First-principles data

tetragonal La1 O1 P1 Zn1 (P4/nmm), (100) facet, film thickness 12.0 Å by r2SCAN meta-GGA -> surface formation energy 0.97 J/m^2
tetragonal Ge1 Hf1 Se1 (P4/nmm), (100) facet, film thickness 11.1 Å by GGA-PBEsol -> surface formation energy 1.38 J/m^2
monoclinic MgCu₅ intermetallic (C2/m), (110) facet, film thickness 10.0 Å by MS0 (remark: doubtful: it includes the strain energy of another functional's geometry) -> surface formation energy 1.58 J/m^2
corundum-type Ti2O3 (R-3c), Pb substituting for Ti, 1 in 16 by r²SCAN+SOC (remark: doubtful: the average over energy may be far from the value at the Fermi level itself, and can even change the other way) -> electronic density of states near the Fermi level (within about 0.4 eV) 0.467 states/eV per atom
body-centered tetragonal Ga, (110) facet, film thickness 9.9 Å by HSE06 hybrid DFT -> computed band gap Eg 0.00 eV [lab value: bulk Ga (Cmce): band gap = 0 eV (a metal, no gap)]
hexagonal LaScCu₄ intermetallic (P6/mmm), (10-10) facet, film thickness 7.3 Å by rev-vdW-DF2 -> electronic density of states near the Fermi level (within about 0.2 eV) 0.795 states/eV per atom
trigonal cesium scandium cadmium bromide CsScCdBr₆ (P312), neutral Br monovacancy (VBr), vs. pure elements, 27 atoms/cell by SCAN+rVV10 (remark: doubtful: it includes the strain energy of another functional's geometry) -> E_form 3.66 eV
NaMnSi2O6 (C2/c), neutral Na vacancy, 40-atom cell, from the pure elements by GGA-PBEsol -> E_form 2.90 eV
monoclinic As2 S1 Sc6 (C2/m) by BEEF-vdW -> formation energy from the elements -1.05 eV/atom
monoclinic Ag4 Ge1 Hg2 S8 Si1 (Pm) by MACE-MPA-0 (machine-learned potential) -> cell volume per atom 23.6 Å3/atom
monoclinic manganese aluminum cadmium silicide Mn₃Al₈CdSi (Cm), widely separated impurity pair by r2SCAN meta-GGA (remark: doubtful: the cells may be in different spin or electronic states, so their differences needn't come from the stated change) -> binding energy Eb of the defect pair (negative for attraction) -1.347 eV
monoclinic As1 Na1 S2 (C2/c) by r2SCAN meta-GGA -> cell volume per atom 22.5 Å3/atom [lab value: As1 Na1 S2 (P21/c): volume = 23.00 Å³/atom (diffraction)]
tetragonal Nb₃Al₂ intermetallic (P4/mbm), (100) facet, film thickness 17.4 Å by r²SCAN+SOC -> electronic density of states near the Fermi level (within about 0.2 eV) 0.579 states/eV per atom
GdIr2Si2 (I4/mmm), (100) surface, 8.1 Å film by GGA-PBEsol (remark: not the ground state) -> total magnetic moment per atom 1.41 Bohr magnetons per atom
tetragonal strontium tantalum oxide Sr₂Ta₅O₉ (P4/mmm), neutral interstitial Ar atom (Arᵢ), 32 atoms per supercell by r2SCAN meta-GGA -> electronic density of states near the Fermi level (within about 0.4 eV) 0.151 states/eV per atom
calcium aluminum telluride CaAl₂Te₄, film with its surfaces parallel to the (100) planes, ~12 Å thick, indexed on the ordered crystal's axes, outermost Te replaced by S by HSE06 hybrid DFT -> computed band gap Eg 2.71 eV
VCrPd14 (P4/mmm) by PBEsol+DMFT -> largest long-lived d-shell local moment in the paramagnetic state 4.149 μB, largest unscreened (instantaneous) d-shell local moment 4.266 μB
tetragonal TiIrCo₂ intermetallic (P4/mmm), neutral Co-on-Ir antisite defect (CoIr), 32 atoms per supercell by r2SCAN meta-GGA -> mean radial displacement of the defect's first coordination shell (positive outward) -0.034 Å, maximum displacement of a host atom from its unrelaxed position 0.056 Å
cubic LiScAuAl intermetallic (F-43m), (110) facet, film thickness 6.8 Å by WC (remark: doubtful: it includes the strain energy of another functional's geometry) -> surface formation energy 1.46 J/m^2
Ru3Ga2Al (Cmmm), (010) surface, 6.3 Å film by HSE06 hybrid DFT (remark: doubtful: it includes the strain energy of another functional's geometry) -> surface formation energy 1.92 J/m^2
LaZnRhGe2 (I-4m2) by r2SCAN meta-GGA -> unit-cell parameter a 4.207 Å, lattice parameter c 10.71 Å, density 7.930 g/cm^3, nearest-neighbor distance averaged over all atoms 2.662 Å, shortest interatomic distance 2.516 Å
orthorhombic Cu1 O3 Si1 (Pmma) by GGA-PBEsol (remark: not the ground state; doubtful: the pseudopotential, basis or grid may have caused an error) -> computed largest energy gap near the Fermi level 1.577 eV, computed highest occupied to lowest unoccupied eigenvalue gap 1.577 eV [lab value: Cu1 O3 Si1 (dehydrated dioptase, R-3): band gap = 3.52 eV (powder, 300 K, UV-VIS reflectance)]
cubic HfV intermetallic (Pm-3m) by GGA-PBEsol -> Poisson's ratio νH in the Hill approximation 0.386, polycrystalline longitudinal elastic wave velocity vl 3.595 km s⁻¹, polycrystalline transverse sound velocity 1.552 km s⁻¹, Debye temperature ΘD from the average sound velocity 201.5 K
tetragonal lanthanum palladium silicide LaPdSi (I4₁md), (110) facet, film thickness 12.0 Å by r2SCAN meta-GGA -> surface formation energy 1.15 J/m^2